First-principles data

DFT (PBEsol) gives Rb₄KH₅ (space group R-3m) (-1% (0001) biaxial strain) a calculated smallest direct gap of 2.754 eV. DFT (PBEsol) gives Lu₂Zr₂O₇ pyrochlore (remark: without LO-TO splitting) a highest zone-center phonon of 774 cm⁻¹. PET-OMAD-S (machine-learned potential) predicts that Cd₂Zn₃S₂Se₃ (space group R3m) has a lowest optical phonon at the zone centre (negative if imaginary) of 30.42 cm⁻¹. DFT (PBEsol) gives AgCuAl₂S₄ (space group I-42m) a formation energy of -0.8 eV per atom. DFT (PBEsol) gives ZnHg₃SeTe₃ (space group R3m) a volume of 31 Å³ per atom. DFT (PBEsol) gives Sr₂InBiO₆ (space group C2/m) a lowest optical phonon at the zone centre (negative if imaginary) of 23.75 cm⁻¹. DFT (PBEsol) predicts that Sr₂LaSi₆ (space group P6/mmm) (remark: doubtful) has a density of states within about 0.2 eV of the Fermi level of 0.570 states/eV per atom. r²SCAN+D3(BJ) gives Sc₂ZnSiO₆ (space group R3) a formation energy of -3.1 eV per atom. DFT-LDA predicts that Nb₃IrNi₂ (space group P4/mmm) has a volume of 14 Å³ per atom. DFT (r2SCAN) predicts that Na₂MgZnSTe₂ (space group Cm) has a lowest optical phonon at the zone centre (negative if imaginary) of 48.54 cm⁻¹, a mean electronic relative permittivity of 5.023 and a long-wavelength refractive index (mean over directions) of 2.241. hybrid DFT (HSE06) predicts that wolframite-type NiMoO₄ (remark: not the ground state) has a shortest distance from Mo to its first shell of neighbours of 1.770 Å and a longest distance from Mo to its first shell of neighbours of 2.154 Å. DFT-LDA predicts that TiZnSi (space group Cmcm) has a volume of 14 Å³ per atom. DFT (PBEsol) predicts that CsNiH (space group Cmcm) has an elastic Debye temperature of 147.9 K. DFT-LDA gives Ba₂TaNbO₆ (space group Fm-3m) a formation energy of -3.3 eV per atom. PET-OMat-S (machine-learned potential) gives ZrTaNb₂Ge₂ (space group P4mm) (remark: without LO-TO splitting) a highest zone-center phonon of 298 cm⁻¹. DFT (r2SCAN) gives Mn₂CoAl (space group F-43m) (+1.5% (110) biaxial strain) (remark: doubtful: the run may have ended in a false, metastable or unconverged electronic or spin state) a magnetic moment of 2.0 μB per atom. Experimentally, unstrained Mn2CoAl (F-43m) has a saturation moment per atom of 0.5 μB (polycrystal, 5 K, SQUID magnetometry). DFT (PBEsol) gives YCdInO4 (space group R3m) a lowest optical phonon at the zone centre (negative if imaginary) of 52.53 cm⁻¹. DFT (r2SCAN) gives ScAgZn₂ (space group F-43m) an electron-phonon coupling constant λ of 0.454 and an electrons' mean free path at 300 K of 6.346 nm. DFT (PBEsol) predicts that CeSH (space group P6₃/mmc) has a density of states within about 0.2 eV of the Fermi level of 2.014 states/eV per atom, a spin polarisation near the Fermi level of 88.25 % and a largest spin moment on one atom of 0.752 μB. SevenNet-0 (machine-learned potential) gives Fe4ZrSi3 (space group P4/mmm) a bulk modulus of 265 GPa. HSE06+D3 predicts that 2H-CrS₂ (+1.8% shear, axes [11-20] and [0001]) has a mean distance to the nearest neighbour of 2.247 Å, a shortest distance from S to its first shell of neighbours of 2.247 Å and a longest distance from S to its first shell of neighbours of 2.247 Å. DFT-LDA gives Al₅P₄Sb (space group I-4) a hole mass (harmonic mean over directions) of 0.316 m_e. r²SCAN+rVV10 predicts that Pb2CdO2Cl2 (space group C2/m) has a volume of 21 Å³ per atom. rVV10 predicts that LuScS₂Cl₂ (space group Pmm2) has a calculated band gap of 2.0 eV. DFT (r2SCAN) gives C15 ZrCo2 (space group Fd-3m) (-0.8% uniaxial strain along [001]) a density of 8.703 g/cm³, a mean distance to the nearest neighbour of 2.548 Å, a shortest distance from Co to its first shell of neighbours of 2.412 Å, a longest distance from Co to its first shell of neighbours of 2.425 Å and a mean transverse strain of 0.264 %. In experiments on unstrained ZrCo2 (Fd-3m), the density is 8.46 g/cm³. SevenNet-0 (machine-learned potential) gives La₄In₂O (space group I4/mmm) a formation energy of -1.1 eV per atom. TASK gives NaLiSrBr₄ (space group Cm) (under 2 GPa) a calculated smallest direct gap of 6.771 eV. PET-OMat-S (machine-learned potential) gives PdNiSi (space group P4/nmm) a formation energy of -0.7 eV per atom. HISS gives C15 NbCr2 (space group Fd-3m) (+1.5% biaxial strain in the (001) plane, other dimensions held) a calculated band gap of 0.0 eV. hybrid DFT (HSE06) gives NiSiP (space group F-43m) a calculated band gap of 0.0 eV. PET-OMAD-S (machine-learned potential) gives SrSn₄Se₂S₃ (space group Imm2) a formation energy of -0.8 eV per atom. r²SCAN+rVV10 predicts that SnSc₄S₇ (space group P-3m1) has an electron effective mass of 2.33 electron masses.